{"formula": "A15 V3Sn", "xc": "PBEsol", "volume [Å³ per atom]": 14.7, "expt.": "volume = 15.23 Å³/atom (diffraction)"}
{"formula": "MgAg2GeTe4", "sg": "Ama2, #40", "xc": "PBEsol", "volume [Å³ per atom]": 31.1}
{"formula": "La3CuO6", "sg": "P2/m, #10", "xc": "PBEsol", "volume [Å³ per atom]": 14.5}
{"formula": "Ti4TaCrC4", "sg": "P3m1, #156", "xc": "PBEsol", "volume [Å³ per atom]": 11.7}